Computed values

At the SCAN+rVV10 level, NbOI2 [C2/m] shows a volume of 27.1 Å³ per atom.

According to r2SCAN, HfNbAg [I4mm] has a volume of 18.9 Å³ per atom.

At the HSE06 level, Hf6CuTe2 [P-62m] shows a volume of 20.7 Å³ per atom.

At the r2SCAN level, body-centered tetragonal indium metal (+2% [001] uniaxial strain) shows a volume of 26.5 Å³ per atom. Experimentally, unstrained In (I4/mmm) has a volume of 26.02 Å³/atom (diffraction).

At the PET-MAD-S 1.6+D3(BJ) (machine-learned potential) level, CO<sub>2</sub> (carbon dioxide) [Pbcn, No. 60] shows a volume of 14.5 Å³ per atom. When CO2 (Pa-3) is measured, the volume is 14.82 Å³/atom (150 K, diffraction).

According to SevenNet-0 (machine-learned potential), IrCuAl2 [Cmme] (at 3 GPa) has a volume of 13.4 Å³ per atom.

According to SevenNet-l3i5 (machine-learned potential), Ce2CN2O2 [P-3m1] has a volume of 15.9 Å³ per atom.

At the SevenNet-0 (machine-learned potential) level, Co<sub>5</sub>Ni [Cmmm, No. 65] (+1.6% [100] uniaxial strain) shows a volume of 10.9 Å³ per atom.

According to r2SCAN, ordered KIn<sub>0.5</sub>Ga<sub>0.5</sub>Sb [Cm, No. 8] has a volume of 34.5 Å³ per atom.

According to MACE-MPA-0+D3(BJ) (machine-learned potential), trigonal InAlWO6 [P-31c, no. 163] ((11-20) plane strained biaxially by +2.4%) has a volume of 11.6 Å³ per atom.

At the r2SCAN level, Ba<sub>2</sub>TlSbO<sub>6</sub> [P4/mmm, No. 123] (67% unlike-species pairs, P4/mmm ordering) shows a volume of 15.1 Å³ per atom.

According to MACE-MPA-0 (machine-learned potential), TiRh<sub>2</sub>Al [Fm-3m, No. 225] has a volume of 14.2 Å³ per atom.

At the r2SCAN level, SrSi2-type barium silicide (external pressure of 3 GPa) shows a volume of 24.3 Å³ per atom. Measurements on BaSi2 (P-3m1) at ambient pressure find a volume of 25.20 Å³/atom (diffraction).

At the HSE06+D3 level, C<sub>10</sub>H<sub>15</sub>N<sub>3</sub>S<sub>8</sub> [P1, No. 1] shows a volume of 13.0 Å³ per atom.

According to CHGNet 0.3.0 (machine-learned potential), CaRu<sub>2</sub>S<sub>5</sub>O [Cm, No. 8] has a volume of 17.1 Å³ per atom.

According to vdW-DF-C09, ordered Mg<sub>0.8</sub>Zn<sub>0.2</sub>Te [R-3m, No. 166] has a volume of 25.7 Å³ per atom.